Calculated properties

Q: What does HSE give for Al7CoPd4 (Immm) (close dopant pair) (remark: doubtful: it includes the strain energy of another functional's geometry)?
A: The binding energy Eb of the defect pair (negative for attraction) is -0.143 eV.

Task: estimate the PET-OMat-S (machine-learned potential) result for a neutral selenium vacancy defect (site 3 of 4) in Hf3Se4Te2 (P3m1) (36-atom supercell, elemental reference states) (remark: doubtful: it includes the strain energy of another functional's geometry).
Answer: energy of formation 3.54 eV

Q: What does HSE give for Ge substituting for Si in Hf4SiN2 (Cmcm) (1 in 4)?
A: The substitutional energy is 0.20 eV.

Q: What does PBEsol+DMFT give for IrMgNiSc (F-43m)?
A: The calculated electronic band gap is 0.00 eV.

Task: estimate the r²SCAN result for a neutral boron vacancy defect in B2CoFe2Pt (Fmm2) (supercell of 36 atoms).
Answer: density of electronic states g(E) within roughly 0.4 eV on either side of the Fermi level 0.558 states/eV per atom, electron spin polarization in an energy window around EF -54.38 %, total spin moment per cell 40.56 Bohr magnetons and maximum site-projected spin moment 2.849 Bohr magnetons

Q: What does r²SCAN give for a chlorine-for-sulfur substitution (next to 1 Re and 2 W) in a sheet of ReS6TaW (1 of 30 replaced)?
A: The substitutional energy is 1.15 eV.

Task: estimate the r²SCAN+rVV10 result for a BCa2Rh6(111) slab (Fm-3m) (film thickness 4.7 Å).
Answer: surface energy γ 1.82 J m-2

Q: What does r²SCAN give for a sodium-for-hafnium substitution in ordered Hf0.5Zr0.5N (P-6m2) (1 of 9 replaced)?
A: The a is 3.162 angstrom, the cell parameter along the c axis is 5.459 angstrom, the doped-site bond distance d_avg, averaged over the 6 nearest neighbours is 2.365 angstrom and the volumetric strain based on volume per atom is 0.260 %.

Task: estimate the HSE result for a cadmium-for-germanium substitution in orthorhombic copper metagermanate (1 of 6 replaced) (remark: not the ground state; doubtful).
Answer: calculated largest Eg near the Fermi energy 1.883 eV
As measured, undoped CuGeO3 (Pmma) has an optical gap of 3.5 eV (roughly, at an unstated temperature, from the absorption edge).

Q: What does HSE give for a CoFe2(10-10) slab (P-3m1) (film thickness 6.9 Å)?
A: The calculated electronic band gap is 0.00 eV.

Q: What does r²SCAN+SOC give for the (101) surface of Hf4SiP (P4/mcc) (8.1 Å film)?
A: The density of electronic states g(E) within roughly 0.2 eV on either side of the Fermi level is 0.619 states/eV per atom.

Task: estimate the GGA-PBEsol result for BaNiSb (P213).
Answer: heat of formation -0.63 eV/atom